Simulation summary

| Compound | Symmetry | System | Theory | Remark | Result | observed |
|---|---|---|---|---|---|---|
| O3Sn2Sr | Pcca | - | GLLB-SC | - | theoretical GLLB-SC direct–fundamental gap difference 0.23 eV | - |
| AlAsCuO5 | P21/c | - | DFT-r2SCAN | - | magnetization M 0.00 μ_B/atom | - |
| Mo2C | P-31m | dilute Cu solute | DFT-r2SCAN | - | copper heat of solution 1.35 eV; enthalpy of solution of Cu at saturation 1.35 eV; change in crystal volume on incorporating a single copper impurity -1.9 Å³; solution enthalpy difference (at saturation minus from the element) 0.00 eV | - |
| Al9Eu5 | R-3m | - | DFT-r2SCAN | the magnetic order is undecided | site magnetic moment (max.) 6.95 μB; saturation magnetization 0.00 T; unsigned degree of spin polarisation at EF 0.00 %; energy by which FM order is favored over the best competing order -2 meV per magnetic atom | - |
| rhombohedral K2O3Sn2 | - | - | DFT-HSE06 | - | theoretical bandgap 1.78 eV | - |
| InO5Sr4 | I4 | - | DFT-r2SCAN | - | mean atomic volume 16.8 A^3/atom | - |
| Ge4O9Pb | C2 | - | DFT-r2SCAN | - | mean atomic volume 12.8 A^3/atom | volume = 12.59 Å³/atom (diffraction) |
| Ag2Ga2Se3S | C2 | Bi on Se's site | the study of a defect (r2SCAN, against HSE06's band edges) | - | defect formation energy (DFE) with EF at the center of the band gap, under defect-favoring growth conditions 1.59 eV | - |
| Bi2CaTe4 | R-3m | - | DFT-r2SCAN | - | energy separation between the highest and second-highest valence bands at the VBM k-point 0.81 eV | - |
| Ni2O8Te3 | C2/c | (110) slab | DFT-r2SCAN | - | VBM depth below vacuum 5.80 eV | - |
| CdCsGdS3 | Cmcm | - | DFT-r2SCAN | - | mean atomic volume 29.5 A^3/atom | - |
| Ag2ZnSnS4 | I-4 | - | the study of doping limits (r2SCAN, against HSE06's band edges) | - | n-type Fermi-level pinning position below the conduction band edge 0.134 eV; EF − EV at the p-type doping limit 0.14 eV | - |
| Ca4O9Tl3 | C2/m | - | r2SCAN+rVV10 | - | magnetization M 0.06 μ_B/atom | - |
| ordered Hg0.25Cd0.75S | P-43m | - | r2SCAN+rVV10 | - | ρ 5.50 g/cm^3; energy relative to competing phases 15 meV atom⁻¹; energy of cohesion 2.75 eV atom⁻¹ | - |
| Sc5Si3 | P63/mcm | - | DFT-r2SCAN | - | ΔHf -0.81 eV atom⁻¹ | formation enthalpy = -719.1 kJ/mol (solute-solvent drop calorimetry at 1473 K) |
| ordered Hg0.75Zn0.25S | P-43m | - | r2SCAN+rVV10 | - | ΔHf -0.38 eV atom⁻¹ | - |